When ScPt$_{2}$Zn$_{3}$ (space group P6/mmm) is calculated with PBEsol (remark: without LO-TO splitting), the highest zone-center phonon frequency is 296 cm-1. When InAl$_{3}$P$_{2}$Sb$_{2}$ (space group P$\bar{4}$m2) is calculated with PBEsol (remark: without LO-TO splitting), the highest zone-center phonon frequency is 381 cm-1. When stannite AZTS (+0.5% biaxial strain parallel to (001)) is calculated with BEEF-vdW (remark: without LO-TO splitting), the highest zone-center phonon frequency is 311 cm-1. When YAlN2 (space group P3m1) is calculated with PBEsol (remark: without LO-TO splitting), the highest zone-center phonon frequency is 707 cm-1. We ran PBEsol on MgZn2O3 (space group P3m1) (at 10 GPa) (remark: without LO-TO splitting) and found that its highest zone-center phonon frequency is 631 cm-1. When AlSnO$_{3}$ (space group P$\bar{3}$1m) is calculated with r2SCAN (remark: without LO-TO splitting), the highest zone-center phonon frequency is 769 cm-1. When h-boron nitride (-2.4% biaxial strain parallel to (0001)) is calculated with rev-vdW-DF2 (remark: without LO-TO splitting), the highest zone-center phonon frequency is 1483 cm-1. Experimentally, unstrained BN (hexagonal, AA' stacking, P63/mmc) has a highest zone-centre phonon of 1366 cm⁻¹ (Raman spectroscopy). We ran PBEsol on Ga$_{3}$AlP$_{2}$Sb$_{2}$ (space group Cmm2) (+3% uniaxial deformation along [001]) (remark: without LO-TO splitting) and found that its highest zone-center phonon frequency is 382 cm-1. When GeP2 (space group Pa-3) (at 8 GPa) is calculated with PBEsol (remark: without LO-TO splitting), the highest zone-center phonon frequency is 495 cm-1. We ran PET-OMAD-S (machine-learned potential) on Na$_{2}$MgSnSe$_{4}$ (space group I$\bar{4}$) (at 1 GPa) (remark: doubtful: it relaxed to a cell whose proportions differ from the given one's by over 8%; without LO-TO splitting) and found that its highest zone-center phonon frequency is 314 cm-1. When Cd$_{3}$Mg$_{3}$S$_{2}$Se$_{4}$ (space group P$\bar{3}$m1) is calculated with PBEsol (remark: without LO-TO splitting), the highest zone-center phonon frequency is 320 cm-1. When rock-salt InAs (space group Fm-3m) (-2% biaxial strain in the (001) plane) is calculated with PET-OMat-S (machine-learned potential) (remark: without LO-TO splitting), the highest zone-center phonon frequency is 123 cm-1. In experiments on unstrained InAs (F-43m), the highest zone-centre phonon is 217 cm⁻¹ (at room temperature, by Raman scattering). When CuGaSe$_{2}$ (copper gallium selenide) (space group P3m1) is calculated with HSE06 (remark: without LO-TO splitting), the highest zone-center phonon frequency is 296 cm-1. Measurements on CuGaSe2 (I-42d) find a highest zone-centre phonon of 257 cm⁻¹ (polarised infrared reflectivity). When In$_{2}$AlP$_{2}$As (space group I$\bar{4}$m2) (-0.8% biaxial strain parallel to (001)) is calculated with PBEsol (remark: without LO-TO splitting), the highest zone-center phonon frequency is 399 cm-1. We ran rVV10 on P$_{4}$Se$_{4}$Br$_{3}$Cl (space group Cm) (remark: without LO-TO splitting) and found that its highest zone-center phonon frequency is 386 cm-1. When CuAsTe (space group Pnma) is calculated with r2SCAN (remark: without LO-TO splitting), the highest zone-center phonon frequency is 243 cm-1.